Simulation summary

crystal & space group & system & functional & remark & result & experiment \\
\hline
wurtz-stannite Ag₂CdSiS₄ & - & - & TPSSh & - & computed widest gap in the density of states around EF 1.967 eV; computed energy of the lowest unoccupied state relative to the highest occupied state 1.967 eV & band gap = 2.56 eV (powder, diffuse reflectance) \\
MgZn₅SSe₅ & Cm & neutral zinc vacancy (site 1 of 5), simulation box of 36 atoms & r2SCAN0 & - & computed widest gap in the density of states around EF 2.370 eV; max. atomic spin moment ms 0.365 μB & - \\
W₃MoSe₇Te & Pm & antimony replacing selenium (site 5 of 7), 1 out of 28 & GFN1-xTB (tight binding) & - & computed widest gap in the density of states around EF 0.576 eV; computed energy of the lowest unoccupied state relative to the highest occupied state 0.000 eV & - \\
K2HN3C3O3 & Cmcm & As substituting for C (site 2 of 2), 1 in 6 & DFT-HSE06 & - & computed widest gap in the density of states around EF 2.711 eV; computed energy of the lowest unoccupied state relative to the highest occupied state 1.827 eV; net magnetic moment of the simulation cell (spin only) 1 μB; max. atomic spin moment ms 0.206 μB & undoped K2HN3C3O3 (Cmcm): optical gap = 4.94 eV (UV absorption cut-off edge) \\
Cu₂CdSiS₄ & Pmn2₁ & arsenic replacing copper, 1 out of 8 & r2SCAN+rVV10 & - & computed widest gap in the density of states around EF 1.298 eV; computed energy of the lowest unoccupied state relative to the highest occupied state 1.298 eV & undoped Cu2CdSiS4 (Pmn21): band gap = 2.52 eV (powder, UV/Vis/NIR diffuse reflectance) \\
RhCo₃Sb₁₂ & R3̄ & neutral rhodium antisite on the cobalt site, simulation box of 32 atoms & DFT-HSE06 & - & computed widest gap in the density of states around EF 0.476 eV; computed energy of the lowest unoccupied state relative to the highest occupied state 0.476 eV & - \\
TiV₂MoO₁₀ & P4 & - & DD-PBE0 & - & computed widest gap in the density of states around EF 2.897 eV; computed energy of the lowest unoccupied state relative to the highest occupied state 2.897 eV & - \\
InAsS₃ & - & neutral sulfur vacancy (next to 1 As and 2 In) in a sheet, simulation box of 20 atoms & GW (G0W0 from PBEsol) & - & computed widest gap in the density of states around EF 1.709 eV; computed energy of the lowest unoccupied state relative to the highest occupied state 1.709 eV & - \\
AgSnAsTe₃ & P2₁/m & gallium replacing tin, 1 out of 4 & DFT-PBEsol & - & computed widest gap in the density of states around EF 0.307 eV; computed energy of the lowest unoccupied state relative to the highest occupied state 0.000 eV & - \\
TlNiGaF6 & P312 & - & DD-r2SCANH & - & computed widest gap in the density of states around EF 8.278 eV; computed energy of the lowest unoccupied state relative to the highest occupied state 8.278 eV; max. atomic spin moment ms 1.852 μB & - \\
Mg₂CuInSe₄ & Cm & tin replacing indium, 1 out of 6 & DFT-HSE06 & doubtful: the moment doesn't fit the electron count, so bands are partly filled on this k-mesh & computed widest gap in the density of states around EF 0.377 eV; computed energy of the lowest unoccupied state relative to the highest occupied state 0.000 eV; net magnetic moment of the simulation cell (spin only) 0.750 μB; max. atomic spin moment ms 0.129 μB & - \\
CaFAt & - & antimony replacing calcium in a sheet, 1 out of 8 & DFT-HSE06 & - & computed widest gap in the density of states around EF 1.248 eV; computed energy of the lowest unoccupied state relative to the highest occupied state 1.248 eV; net magnetic moment of the simulation cell (spin only) 1 μB; max. atomic spin moment ms 0.564 μB & - \\
RbYO₂ & R3̄m & calcium replacing yttrium, 1 out of 7 & DFT-PBEsol & - & computed widest gap in the density of states around EF 3.658 eV; computed energy of the lowest unoccupied state relative to the highest occupied state 0.000 eV & - \\
In₄AlAs₄Sb & I4̄m2 & neutral aluminum antisite on the arsenic site (next to 4 In), simulation box of 30 atoms & r2SCAN+rVV10 & - & computed widest gap in the density of states around EF 0.296 eV; computed energy of the lowest unoccupied state relative to the highest occupied state 0.000 eV & - \\
TlSnBr₃ & R3c & magnesium replacing thallium, 1 out of 6 & SCAN+rVV10 & - & computed widest gap in the density of states around EF 1.437 eV; computed energy of the lowest unoccupied state relative to the highest occupied state 0.000 eV & - \\
PdGeS₂Se & C2/m & oxygen replacing sulfur (2-fold site), 1 out of 12 & DD-r2SCANH & - & computed widest gap in the density of states around EF 2.113 eV; computed energy of the lowest unoccupied state relative to the highest occupied state 2.113 eV & - \\